Simulation summary

CoSb3 (cobalt triantimonide) (space group Im-3) by LDA → volume 22.1 Å³/atom; vs experiment: volume = 23.05 Å³/atom (diffraction)
C15 LaPt2 (space group Fd-3m) by r2SCAN+rVV10 → volume 19.7 Å³/atom; vs experiment: volume = 19.63 Å³/atom (diffraction)
CsDyCdSe3 (space group Cmcm) by rev-vdW-DF2 → volume 31.0 Å³/atom; vs experiment: volume = 31.00 Å³/atom (153 K, diffraction)
AuCl3 (gold(III) chloride) (space group P2_1/c) by rev-vdW-DF2 → volume 26.3 Å³/atom; vs experiment: volume = 26.81 Å³/atom (diffraction)
chalcopyrite AgGaSe2 (space group I-42d) by r2SCAN-L → volume 25.2 Å³/atom; vs experiment: volume = 24.26 Å³/atom (diffraction)
Mn3Si (space group Fm-3m) by B3LYP → volume 14.7 Å³/atom; vs experiment: volume = 11.67 Å³/atom (diffraction)
CsCl-type YAg by B3LYP → volume 24.9 Å³/atom; vs experiment: volume = 23.52 Å³/atom (diffraction)
CsIO3 (cesium iodate) (space group R3m) by SCAN → volume 20.3 Å³/atom; vs experiment: volume = 20.37 Å³/atom (296 K, diffraction)